DFT (LDA) predicts that Au3TaSe2Te2 (space group Cmm2) has a V/N of 27.3 Å3/atom.
HSE12+SOC gives MgPt<sub>4</sub>ZnSb (space group P4/mmm) a V/N of 16.6 Å3/atom.
SevenNet-0 (machine-learned potential) gives Ta<sub>3</sub>Ga (space group Pm-3n) a V/N of 17.5 Å3/atom.
hybrid DFT (HSE06) predicts that SrAg<sub>2</sub>SiSTe<sub>3</sub> (space group Cm) has a V/N of 29.9 Å3/atom.
HISS predicts that Sc4GaN5 (space group C2/m) has a V/N of 10.8 Å3/atom.
hybrid DFT (HSE06) predicts that ordered In<sub>0.5</sub>Ga<sub>0.25</sub>Al<sub>0.25</sub>Sb (space group P3m1) has a V/N of 32.1 Å3/atom.
hybrid DFT (HSE06) gives Ti<sub>3</sub>TaIn<sub>2</sub>C<sub>2</sub> (space group P3m1) a V/N of 14.9 Å3/atom.
HSEsol predicts that Ta<sub>2</sub>WSiC<sub>4</sub> (space group P3m1) (under biaxial strain of -0.8% in the (0001) plane) has a V/N of 12.4 Å3/atom.
MACE-MPA-0 (machine-learned potential) predicts that TaIrCoAl (space group R3m) has a V/N of 14.2 Å3/atom.
DFT-PBEsol gives In2PBi (space group I-42d) a V/N of 30.9 Å3/atom.
DFT (LDA) gives BiSbAlS4Br (space group Cm) (-2.4% biaxial strain in the (001) plane) a V/N of 22.0 Å3/atom.
optB88-vdW gives CaZrPt<sub>2</sub> (space group P4/mmm) a V/N of 20.6 Å3/atom.
SevenNet-0 (machine-learned potential) predicts that YGa<sub>3</sub>N<sub>4</sub> (space group Pmm2) has a V/N of 13.3 Å3/atom.
PET-MAD-S 1.6 (machine-learned potential) predicts that HfTeH<sub>2</sub> (space group R3m) has a V/N of 14.1 Å3/atom.
BEEF-vdW predicts that Tl<sub>4</sub>Bi (space group P-3m1) has a V/N of 33.4 Å3/atom.
optB88-vdW gives HfRu<sub>2</sub>In (space group P4/mmm) a V/N of 16.9 Å3/atom.
r2SCAN+D3(BJ)-ATM predicts that LiAgIn<sub>2</sub>S<sub>4</sub> (space group I-4) has a V/N of 23.4 Å3/atom.
DFT (r2SCAN) predicts that hexagonal perovskite Ba<sub>5</sub>Ta<sub>4</sub>O<sub>15</sub> (under biaxial strain of +1% in the (0001) plane) has a V/N of 14.6 Å3/atom. As measured, unstrained Ba5Ta4O15 (P-3m1) has a volume of 14.29 Å³/atom (298 K, diffraction).
hybrid DFT (HSE06) predicts that YAgS<sub>2</sub> (space group P-3m1) has a V/N of 21.7 Å3/atom.
r2SCAN-L predicts that AuGeAs<sub>2</sub> (space group C2/m) has a V/N of 20.7 Å3/atom.
r2SCAN+SOC gives HfRhPtIn (space group I-4m2) a V/N of 17.0 Å3/atom.
PBEsol+D3(BJ) predicts that Mg<sub>5</sub>HgO<sub>6</sub> (space group C2/m) has a V/N of 10.0 Å3/atom.
mBEEF gives ditantalum carbide (Ta<sub>2</sub>C) (space group R-3m) a V/N of 13.6 Å3/atom. When Ta2C (P-3m1) is measured, the volume is 13.77 Å³/atom (293 K, diffraction).
BEEF-vdW gives ordered CsSr<sub>0.5</sub>Ca<sub>0.5</sub>H<sub>3</sub> (space group Fm-3m) a V/N of 22.1 Å3/atom.